DFT results

Q: What does GW (G0W0@PBE) give for ordered Ge0.375Si0.625 [#156] (biaxially strained by -1% in the (0001) plane)?
A: The theoretical E_g^dir is 1.351 eV.

Task: estimate the HSE06 hybrid DFT result for AgZnBiS4 [#82] (at p = 0.5 GPa).
Answer: theoretical E_g^dir 0.848 eV

Q: What does HSE06@PBE give for defect chalcopyrite ZnGa2S4 [I-4] (-1% biaxial strain in the (001) plane)?
A: The theoretical E_g^dir is 3.494 eV.

Q: What does DFT (PBE) give for Cd3S2Se [#12] (biaxially strained by -1.2% in the (001) plane)?
A: The theoretical E_g^dir is 0.224 eV.

Task: estimate the r²SCAN+D4 result for beta-InSe [#194] (biaxially strained by +1.6% in the (0001) plane).
Answer: theoretical E_g^dir 0.576 eV
Measurements on unstrained InSe (P63/mmc) find a band gap of 1.34 eV (12 K, photoluminescence).

Q: What does GW (G0W0@PBE) give for GaScO3 [#156]?
A: The theoretical E_g^dir is 3.208 eV.

Task: estimate the DFT (PBEsol) result for LuYO3 [P3m1] (on the lattice of LaYO3).
Answer: theoretical E_g^dir 3.558 eV

Task: estimate the AM05 result for Ti5SiN8 [#82] (ε_[100] = +2%, uniaxial).
Answer: theoretical E_g^dir 1.222 eV

Q: What does GW (G0W0@PBEsol) give for ordered GaSe0.5S0.5 [#187]?
A: The theoretical E_g^dir is 2.039 eV.

Task: estimate the LAK result for TiSn3Se8 [#166].
Answer: theoretical E_g^dir 0.495 eV

Task: estimate the PBE0@PBE result for ordered Mo0.5W0.5S2 [#187].
Answer: theoretical E_g^dir 2.925 eV
When Mo0.5W0.5S2 (alloy, P63/mmc) is measured, the smallest direct gap is 1.92 eV (80 K, reflectance).

Task: estimate the DFT-LDA result for ordered Ga0.75Al0.25P0.75As0.25 [#8] ((001) plane strained biaxially by +3%, remaining dimensions unchanged).
Answer: theoretical E_g^dir 1.000 eV

Task: estimate the HSE06@PBE result for a sheet of GaTe.
Answer: theoretical E_g^dir 2.719 eV

Q: What does HSE06 hybrid DFT give for BaAg2ZrTe4 [#35]?
A: The theoretical E_g^dir is 2.247 eV.

Q: What does DFT (PBEsol) give for ScTaO4 [Cmc21]?
A: The theoretical E_g^dir is 3.365 eV.

Task: estimate the HSE06@PBE result for BaMgS2O7 [#40].
Answer: theoretical E_g^dir 2.194 eV

Q: What does DFT (PBEsol) give for Sc2InAlN4 [Pmmm] (+1.5% biaxial strain in the (001) plane)?
A: The theoretical E_g^dir is 0.813 eV.

Task: estimate the HSE06@PBE result for an isolated sheet of ZnTeO4.
Answer: theoretical E_g^dir 4.139 eV

Q: What does DFT (PBE) give for Sb2AlP2As [P3m1] (remark: doubtful: the gap is so narrow that the bands may be crossed or inverted)?
A: The theoretical E_g^dir is 0.309 eV.

Q: What does HSE06@PBE give for ordered Mg0.875Zn0.125O [#65]?
A: The theoretical E_g^dir is 6.233 eV.

Q: What does DFT (PBE) give for NaSr2O6Cl [Fm-3m]?
A: The theoretical E_g^dir is 1.095 eV.

Q: What does HSE06@PBE give for ordered Mg0.5Zn0.5O [#160]?
A: The theoretical E_g^dir is 3.473 eV.
In experiments on Mg0.5Zn0.5O (alloy, P63mc), the band gap is 4.5 eV (film).

Q: What does HSE06 hybrid DFT give for YScAlN3 [#156]?
A: The theoretical E_g^dir is 2.540 eV.

Task: estimate the GW (G0W0@PBE) result for ScAlGaN3 [#156].
Answer: theoretical E_g^dir 3.347 eV

Task: estimate the DFT (PBE) result for Ca2HfSnO6 [#225].
Answer: theoretical E_g^dir 3.821 eV

Task: estimate the r2SCAN meta-GGA result for ordered Sc0.5Al0.5N [#166].
Answer: theoretical E_g^dir 3.058 eV

Q: What does PBE0@PBE give for Ga2AsBr [R3m] (+1% biaxial strain in the (0001) plane, other dimensions held) (remark: doubtful: the step to a band edge, which was taken from another method's bands, may not hold here)?
A: The theoretical E_g^dir is 2.341 eV.

Q: What does DFT (PBE) give for a sheet of WMoS2Te2 (+2% biaxial strain in its plane) (remark: doubtful: the gap is so narrow that the bands may be crossed or inverted)?
A: The theoretical E_g^dir is 0.105 eV.

Q: What does DFT (PBEsol) give for Ca3AsBr3 [#221]?
A: The theoretical E_g^dir is 1.499 eV.

Q: What does HSE06 hybrid DFT give for ordered Ga0.25Al0.75P0.5As0.5 [#6] (biaxially strained by +1% in the (001) plane)?
A: The theoretical E_g^dir is 2.230 eV.

Task: estimate the r2SCAN meta-GGA result for ordered In0.625Ga0.125Al0.25N [#8].
Answer: theoretical E_g^dir 0.921 eV

Task: estimate the HSE06@PBE result for Cd3ZnTe4 [Cm] (+3% biaxial strain in the (001) plane).
Answer: theoretical E_g^dir 1.216 eV